Calculated properties

* Ti3NiTe6 in R-3: r2SCAN density of electronic states g(E) within roughly 0.2 eV on either side of the Fermi level 0.560 states/eV per atom, Hill-averaged shear modulus G_H 32.62 GPa, E_Hill 81.23 GPa, elastic stiffness coefficient c11 100.7 GPa, elastic stiffness coefficient c12 28.00 GPa, elastic stiffness coefficient c13 33.59 GPa
* HfFeAl5 in P4/mmm, -1.2% biaxial strain in the (110) plane: rVV10 (remark: doubtful: the average over energy may be far from the value at the Fermi level itself, and can even change the other way) density of electronic states g(E) within roughly 0.2 eV on either side of the Fermi level 0.390 states/eV per atom
* SnO in Pmn21, -1% biaxial strain in the (100) plane: r2SCAN+rVV10 average volume per atom 18.5 Å³/atom [measured: unstrained SnO (P4/nmm): volume = 17.46 Å³/atom (diffraction)]
* Ba2MnTaO6 in I4/mmm: PBE+U average volume per atom 13.7 Å³/atom
* Nb2GeAs3 in P-4m2: HSE06 theoretical band gap 0.00 eV
* Ag3TaS3Te in R3m: r2SCAN E_f -0.52 eV/atom
* perovskite lutetium nickelate in Pnma: HSE12 max. atomic spin moment m_s 1.100 Bohr magnetons [measured: ordered moment = 1.4 μB (for Ni, the larger of two Ni sites' moments, at 2 K, by neutron diffraction, on a powder)]
* kyanite (Al2SiO5): M05 theoretical minimum direct band gap 9.276 eV [measured: band gap = 9.4 eV (kyanite, 300 K, normal-incidence specular reflectance)]
* TeO2Br2 in P4/mmm: r2SCAN density of electronic states g(E) within roughly 0.2 eV on either side of the Fermi level 0.536 states/eV per atom
* Mg2ZrAu in I4/mmm: PBEsol average volume per atom 19.6 Å³/atom
* In7AlSb8 in Amm2: PBEsol average volume per atom 33.9 Å³/atom
* Na2AuGaF6 in C2/m, +1% biaxial strain in the (100) plane: GLLB-SC theoretical band gap 5.58 eV
* TlRbLi2TeSe in Pm, +1.5% biaxial strain in the (001) plane: HSE06 theoretical minimum direct band gap 2.235 eV
* Sn6Si3C in I-4m2: PET-OMat-S (machine-learned potential) average volume per atom 26.8 Å³/atom
* SbPbF7 in P-1, at 4 GPa: DD-RSH-CAM+SOC theoretical band gap 7.45 eV
* AgBGeO4 in I-4: HSE06 unit cell dimension a 4.875 Å, cell length c 7.066 Å, ρ 5.049 g/cc, mean nearest-neighbor separation 1.641 Å
* Co2WAl3 in P-4m2: LDA density of electronic states g(E) within roughly 0.2 eV on either side of the Fermi level 0.944 states/eV per atom
* CsKMgPb in Ama2: SCAN (remark: doubtful: the gap is so narrow that the bands may be crossed or inverted) theoretical band gap 0.06 eV
* C10H5Cl2NO2 in P-1: r2SCAN+D3(BJ) (remark: doubtful) conduction-band effective mass 5.71 m_e
* Nb4Mn3Fe in Pmmm, -0.8% biaxial strain in the (010) plane: PBEsol+DMFT theoretical band gap 0.00 eV
* osmium tetroxide in I-42m: r2SCAN+D3(BJ) Hill-averaged shear modulus G_H 10.51 GPa, E_Hill 25.35 GPa, elastic stiffness coefficient c11 29.00 GPa, elastic stiffness coefficient c12 1.84 GPa, elastic stiffness coefficient c13 10.62 GPa
* K5AuP2 in R-3m: rSCAN (remark: doubtful: it includes the strain energy of another functional's geometry) E_f -0.46 eV/atom
* ScSeF in P63mc: PBEsol elastic stiffness coefficient c13 55.73 GPa, elastic stiffness coefficient c33 138.4 GPa, elastic stiffness coefficient c44 34.91 GPa, isotropic Poisson ratio (VRH) 0.305, aggregate compressional wave velocity V_P 5.407 km s⁻¹, isotropic aggregate V_S 2.865 km s⁻¹
* YPd2Al in P63/mmc, +2% biaxial strain in the (0001) plane: r2SCAN density of electronic states g(E) within roughly 0.2 eV on either side of the Fermi level 0.544 states/eV per atom, average of the two in-plane principal stresses (tension taken as positive) 3.700 GPa
* Mo3Ru4Co in Cmm2: OFR2 average volume per atom 13.8 Å³/atom
* Hg3Zn2S5 in I-4m2: r2SCAN ρ 6.368 g/cc, mean nearest-neighbor separation 2.437 Å, unit cell dimension a 4.005 Å, cell length c 29.04 Å, average of the 4 shortest interatomic distances from the Hg site 2.557 Å
* AuPd5 in C2/m, at 16 GPa: PBEsol unit cell dimension a 8.976 Å, unit-cell parameter b 2.703 Å, cell length c 7.640 Å, ρ 14.44 g/cc, mean nearest-neighbor separation 2.680 Å, average of the 12 shortest interatomic distances from the Pd site 2.701 Å
* Ir2CoPdSi2 in P3m1: PBEsol total magnetic moment per atom 0.12 μ_B/atom
* RuFe3Ga4 in P4/mmm: r2SCAN (remark: doubtful: it relaxed to a cell whose proportions differ from the given one's by over 8%) density of electronic states g(E) within roughly 0.2 eV on either side of the Fermi level 0.604 states/eV per atom, spin polarization near the Fermi level -51.16 %, max. atomic spin moment m_s 2.323 Bohr magnetons
* Hg3Ga2O6 in R-3c: HSE06 E_f -0.79 eV/atom
* Co4Ag in R-3m, on the lattice of Co4Cu: PBEsol+DMFT maximum long-time d-shell magnetic moment in the paramagnetic phase 0.640 Bohr magnetons, max. instantaneous d moment 1.559 Bohr magnetons, quasiparticle mass enhancement 1/Z 1.950
* NaLiTiF6 in P312: DD-PBE0 theoretical minimum direct band gap 9.765 eV